DFT results

Within DFT-LDA, Se-site Sb (5-fold site) in potassium triselenide [Cc, #9] (1 out of 18) (remark: doubtful: the moment doesn't fit the electron count, so bands are partly filled on this k-mesh) is found to have a net magnetic moment of the simulation cell (spin only) of 0.840 μB and a largest single-site spin moment (m_max) of 0.369 μB. The (112̄0) surface plane of MgZnSe₂ [P3m1, #156] (8.3 Å thick film) was studied in revPBE+D3, where its IP equals 5.94 eV. Within GGA-PBE, Ti₅Ni₃Si₈ [Pm, #6] is found to have a formation energy per atom of -0.56 eV per atom. C-site P (next to 2 Hf and 4 Ta) in HfTa₃C₄ [Pm3̄m, #221] (1 out of 16) was studied in r²SCAN (remark: doubtful), where its substitution energy equals 1.83 eV. Within PBE0, GaIn3O6 [R3] is found to have a computed Eg of 3.71 eV. NbRu₃Al₂ [P3̄m1, #164] was studied in PET-MAD-S 1.6 (machine-learned potential), where its atomic volume equals 14.1 Å³ per atom. An ultrathin sheet of β-indium monoselenide (1 ML) was studied in r²SCAN+D3(BJ), where its average nearest-neighbor distance equals 2.644 angstrom, its thickness between the outermost atoms equals 5.329 angstrom and its lattice constant a equals 4.015 angstrom. Within rev-vdW-DF2, TaNbMo₂Se₈ [Pmm2, #25] is found to have a formation energy per atom of -0.75 eV per atom. A neutral Al-on-Ni antisite in L21-TiNi₂Al (32-atom cell, μi = μi(pure element)) was studied in WC (remark: doubtful: it includes the strain energy of another functional's geometry), where its formation energy E_f equals 0.95 eV. HfZrTi2O8 [Pm] was studied in GGA-PBE, where its computed Eg equals 2.84 eV. nickel gallium sulfide [C2/m, #12] was studied in r²SCAN+rVV10, where its computed largest eigenvalue gap in the neighborhood of the Fermi level equals 0.987 eV and its computed occupied-unoccupied gap equals 0.987 eV. Measurements on NiGa2S4 (trigonal layered, P-3m1) find an optical gap of 1.5 eV (single crystal, reflectance with Kramers-Kronig analysis). SnSSe [Cm, #8] was studied in HSE06@PBE, where its computed Eg equals 1.34 eV. As measured, SnSSe (alloy, P-3m1) has a band gap of 1.59 eV (nanostructure, diffuse reflectance). In substituting for Sn in a sheet of SnO (25% In) was studied in MS2 (remark: doubtful), where its E_vac − EF equals 4.77 eV. The (100) surface of GeSiN2O [P21] (19.2 Å film) was studied in HSE03, where its computed minimum direct energy gap equals 4.290 eV. Within PBE+D3(BJ), Zn substituting for Ga in InGaSe2 [P-3m1] (under -1.2% of biaxial strain in the (0001) plane, 1 in 8) (remark: doubtful: the moment doesn't fit the electron count, so bands are partly filled on this k-mesh) is found to have a computed largest eigenvalue gap in the neighborhood of the Fermi level of 0.451 eV and a computed occupied-unoccupied gap of 0.000 eV. A neutral Hf vacancy in a sheet of hafnium diselenide (in-plane strain εxx = εyy = +1%, 36 atoms per cell) was studied in GGA-PBE, where its E_vac − EF equals 5.97 eV. Within HSE06@PBE, the (112̄0) surface plane of GaAlN₂ [P3m1, #156] (9.5 Å thick film) is found to have a conduction band minimum below the vacuum level of 3.22 eV. Within CHGNet 0.3.0 (machine-learned potential), the (100) surface plane of TiIrO₄ [Cmmm, #65] (6.4 Å thick film) is found to have a surface energy of 0.69 J/m². The (110) surface plane of zinc-blende ZnS [F4̄3m, #216] (7.7 Å thick film) was studied in GGA-PBE, where its computed Eg equals 2.41 eV. As measured, bulk ZnS (cubic, F-43m) has a band gap of 3.8 eV (single crystal). Within WC, B2 YAu is found to have a DOS near EF (about ±0.4 eV) of 0.681 states/eV per atom. Within vdW-DF, the (112̄0) surface plane of CdZn₂S₂Se [P3m1, #156] (7.9 Å thick film) (remark: doubtful: it includes the strain energy of another functional's geometry) is found to have a surface energy of 0.36 J/m². Within revPBE+D3(BJ), O-site Cl in copper(II) oxide [P4₂/mmc, #131] (6.25% Cl doping, +1% biaxial strain in the (001) plane) is found to have a DOS near EF (about ±0.4 eV) of 0.591 states/eV per atom. Within revPBE, an ultrathin sheet of Sb₂SSeTe (remark: doubtful) is found to have a conduction band minimum below the vacuum level of 4.28 eV. The (112̄0) surface plane of In₅P₂As₃ [R3m, #160] (8.6 Å thick film) was studied in PET-MAD-S 1.6 (machine-learned potential), where its surface energy equals 0.61 J/m². SnSi3O8 [C2/m] was studied in mBJ, where its computed Eg equals 4.94 eV. Within GGA-PBE, the (100) surface of NbAs2 [C2/m] (8.2 Å film) is found to have an E_vac − EF of 4.57 eV. Within GGA-PBE, the (101) surface plane of manganese disilicide [I4/mcm, #140] (9.0 Å thick film) (remark: doubtful) is found to have an E_vac − EF of 4.64 eV. The (010) surface plane of M'-type yttrium tantalate (10.8 Å thick film) was studied in GGA-PBE, where its conduction band minimum below the vacuum level equals 3.28 eV. A neutral vacancy in silicon-III (32-atom cell, μi = μi(pure element)) was studied in spline MEAM (force field), where its formation energy E_f equals 2.22 eV. In the lab, Si (Fd-3m) shows a vacancy formation energy of 3.6 eV (error 0.5 eV). Within GGA-PBEsol, the (100) surface plane of Hf₃Ge₂ [P4/mbm, #127] (7.1 Å thick film) is found to have a DOS near EF (about ±0.2 eV) of 1.074 states/eV per atom. An ultrathin sheet of Ga₃Te₂Se was studied in revPBE, where its conduction band minimum below the vacuum level equals 3.35 eV. The (112̄0) surface plane of rhombohedral aluminium carbide (8.3 Å thick film) was studied in DFT-LDA, where its IP equals 4.97 eV.